Computed values

optB88-vdW predicts that Sc2HfZrN4 in P4/mmm, no. 123 (1/1 superlattice) has a density of states within about 0.4 eV of the Fermi level of 0.224 states/eV per atom. r2SCAN predicts that AlB2-type zirconium diboride in P6/mmm, no. 191 has a density of states within about 0.4 eV of the Fermi level of 0.100 states/eV per atom, a shear modulus (Hill average) of 238.2 GPa, a Young's modulus (Hill average) of 538.6 GPa, an elastic constant C11 of 577.7 GPa, an elastic constant C12 of 54.77 GPa and an elastic constant C13 of 121.4 GPa. Measurements on ZrB2 (P6/mmm) find a shear modulus of 225 GPa (ceramic), a Young's modulus of 489 GPa (AlB2 type (C32), ceramic, 99.8% dense), a C11 of 568 GPa (hexagonal), a C12 of 56.9 GPa (single crystal, 300 K) and a C13 of 121 GPa (hexagonal).